Calculated properties

formula, symmetry, system, functional, volume [Å³ per atom], experiment
LuTiO3Cl, C2/m, ε_biax = +0.8% in the (010) plane, GGA-PBE, 14.8, -
ordered Mg0.375Cd0.5Hg0.125Se, Pm, ε_biax = -1% in the (010) plane, revPBE+D3, 27.1, -
Cu2ScAlO4, P-3m1, -, PBE+U, 11.8, -
half-Heusler TiNiSi, -, -, MACE-MPA-0+D3(BJ) (machine-learned potential), 13.9, TiNiSi (Pnma): volume 13.19 Å³/atom (diffraction)
Pb2ZrNbO6, P4/mmm, initial space group P4/mmm, SevenNet-0 (machine-learned potential), 14.4, -
Co4Pd, Cmcm, +1.5% uniaxial strain along [100], MEAM (force field), 12.0, -
ordered YSc1.5Al0.5N3, C2/m, -, r²SCAN, 12.0, -
HfSnS4, P-3m1, -, PET-OMat-S+D3(BJ) (machine-learned potential), 22.1, -